According to vdW-DF, triclinic CuAs2O6 (P-1, #2) has a net moment of 0.11 μB per atom. At the DFT-HSE06 level, hexagonal SiGe (P-6m2, #187) (+1.5% biaxial strain in the (10-10) plane) (remark: without LO-TO splitting) shows a top optical phonon of 459 cm⁻¹. Experiment gives Si0.5Ge0.5 (diamond-type random alloy, Fd-3m) a highest zone-centre phonon of 490 cm⁻¹ (film, 300 K, Raman scattering).